Q: What does HSE06 hybrid DFT give for Sn2In2AuSb in R-3m?
A: The computed band gap is 0.00 eV.

In experiments on MnPt (tetragonal, P4/mmm), the ordered moment is 4.3 μB (for Mn, 290 K).
Task: estimate the AM05 result for MnPt in Pm-3m (remark: not the ground state).
Answer: density of states within about 0.2 eV of the Fermi level 0.620 states/eV per atom, mean Fermi velocity 5.629 10⁵ m/s, spin polarisation near the Fermi level -42.25 % and largest spin moment on one atom 3.791 μB

Task: estimate the HSE06 hybrid DFT result for Ca2YS3 in P-3m1 (+1.5% uniaxial strain along [0001]).
Answer: lowest optical phonon at the zone centre (negative if imaginary) 116.9 cm⁻¹

Q: What does HSE06 hybrid DFT give for FeCrTa2 in Fm-3m?
A: The volume is 14.2 Å³/atom.

Q: What does HISS give for ordered C2Ge1.5Si1.5 in Imm2?
A: The computed band gap is 0.00 eV.

In the lab, TaLaN2O (alloy, Imma) shows a band gap of 2.0 eV (optical measurement).
Q: What does evGW@r2SCAN give for TaLaN2O in Pmc21?
A: The computed smallest direct gap is 2.643 eV.

Task: estimate the r2SCAN meta-GGA result for Al3PtRu2 in P2/m.
Answer: density of states within about 0.4 eV of the Fermi level 0.309 states/eV per atom

Q: What does DFT (PBEsol) give for ZnTi2 in P63/mmc?
A: The resistivity times mean free path, ρλ (in the basal plane) is 12.07 10⁻¹⁶ Ω m², the resistivity times mean free path, ρλ (along c) is 5.753 10⁻¹⁶ Ω m², the Poisson's ratio (Hill average) is 0.323, the longitudinal speed of sound in a polycrystal is 5.720 km/s, the transverse speed of sound in a polycrystal is 2.926 km/s and the elastic Debye temperature is 391.0 K.

Q: What does r2SCAN meta-GGA give for CdK4N2 in R-3m (remark: doubtful)?
A: The hole mass (harmonic mean over directions) is 3.901 m_e.

Q: What does DFT (PBEsol) give for Hf2PbGeO8 in Cmm2?
A: The volume is 12.1 Å³/atom.

Q: What does r2SCAN meta-GGA give for ScRhTe in F-43m?
A: The formation energy is -1.21 eV/atom.

Q: What does vdW-DF-cx give for Nb6CN5 in P-31m?
A: The density of states within about 0.4 eV of the Fermi level is 0.298 states/eV per atom.

Q: What does HSE06 hybrid DFT give for NaScSe2 in R3m?
A: The computed smallest direct gap is 2.938 eV.

Q: What does r2SCAN meta-GGA give for ScLuO2S in P4mm?
A: The density is 5.691 g/cm³, the mean distance to the nearest neighbour is 2.168 Å, the lattice constant a is 3.772 Å, the lattice constant c is 5.823 Å and the mean distance from the Lu site to its 4 nearest neighbours is 2.243 Å.

Q: What does r2SCAN meta-GGA give for ordered HgSe0.25Te0.75 in Amm2?
A: The volume is 34.0 Å³/atom.

Task: estimate the DFT (PBEsol) result for Mg4LiAg2 in R-3m.
Answer: lowest optical phonon at the zone centre (negative if imaginary) 63.82 cm⁻¹, resistivity from phonons at 300 K (in the basal plane) 5.905 μΩ cm, resistivity from phonons at 300 K (along c) 11.81 μΩ cm, electron-phonon coupling constant λ 0.268 and electrons' mean free path at 300 K 18.33 nm